{"formula": "HfO2 (hafnium oxide)", "sg": "P42/nmc", "case": "(100) facet, slab thickness = 14.4 Å", "xc": "r²SCAN+D3(BJ)-ATM", "calculated smallest direct gap [eV]": 4.409, "experiment": "bulk HfO2 (phase not stated): smallest direct gap 5.9 eV"}
{"formula": "Sb2SeTe2", "sg": "R3m", "case": "sheet, 1 layer", "xc": "HSE03", "calculated smallest direct gap [eV]": 1.083, "experiment": "bulk Sb2SeTe2 (alloy, R-3m): band gap 0.38 eV (4.2 K, infrared transmission)"}
{"formula": "MgZnO2", "case": "(11-20) film, about 8 Å thick ({110} on the underlying cubic axes), with Sn for the outermost Mg", "xc": "PBEsol", "calculated smallest direct gap [eV]": 1.980}
{"formula": "Li4NH", "sg": "I41/a", "case": "(001) surface, 12.3 Å film", "xc": "r2SCAN", "calculated smallest direct gap [eV]": 1.400}
{"formula": "Tl2CdGeTe4 (100)", "sg": "I-42m", "case": "slab thickness = 4.2 Å", "xc": "PBEsol", "calculated smallest direct gap [eV]": 0.705}
{"formula": "rock-salt lead sulfide", "xc": "PBE", "calculated smallest direct gap [eV]": 0.200, "experiment": "smallest direct gap 0.41 eV (rocksalt, 300 K, direct)"}
{"formula": "Ga2SeS", "sg": "P3m1", "case": "freestanding sheet, 2 layers thick", "xc": "HSE06@PBE", "calculated smallest direct gap [eV]": 2.495}
{"formula": "SiGeO4", "sg": "P-421m", "case": "(100) surface, 4.4 Å film", "xc": "PBE", "calculated smallest direct gap [eV]": 3.670}
{"formula": "NaBiS2 (sodium bismuth sulfide)", "sg": "R-3m", "case": "(11-20) facet, slab thickness = 8.0 Å", "xc": "PBE", "calculated smallest direct gap [eV]": 2.005, "experiment": "NaBiS2 (alloy, Fm-3m): band gap 1.4 eV (nanostructure, optical absorption)"}
{"formula": "CuP2 (copper diphosphide)", "sg": "P21/c", "xc": "PBE+D3(BJ)", "calculated smallest direct gap [eV]": 0.867}
{"formula": "BiSbTe2Se", "sg": "R3m", "case": "sheet, 1 layer", "xc": "HSE06@PBE", "calculated smallest direct gap [eV]": 1.385}
{"formula": "Hf2CoCuGe2", "sg": "R3m", "xc": "PBEsol", "calculated smallest direct gap [eV]": 0.961}
{"formula": "MgO (magnesium oxide)", "sg": "Fm-3m", "case": "(110) facet, slab thickness = 9.0 Å", "xc": "LDA", "calculated smallest direct gap [eV]": 2.029, "experiment": "bulk MgO (rock-salt, Fm-3m): band gap 8.0 eV (approximate value)"}
{"formula": "ZnSn3O4", "sg": "I4mm", "xc": "LDA", "calculated smallest direct gap [eV]": 1.940}
{"formula": "polar orthorhombic zirconia (100)", "case": "slab thickness = 8.0 Å", "xc": "LDA", "calculated smallest direct gap [eV]": 3.539, "experiment": "bulk ZrO2 (monoclinic, P21/c): smallest direct gap 5.3 eV (electron energy loss spectroscopy)"}
{"formula": "AlTaO4 (aluminum tantalate)", "sg": "I-4m2", "case": "(100) facet, slab thickness = 7.6 Å", "xc": "HSE06@PBE", "calculated smallest direct gap [eV]": 5.303}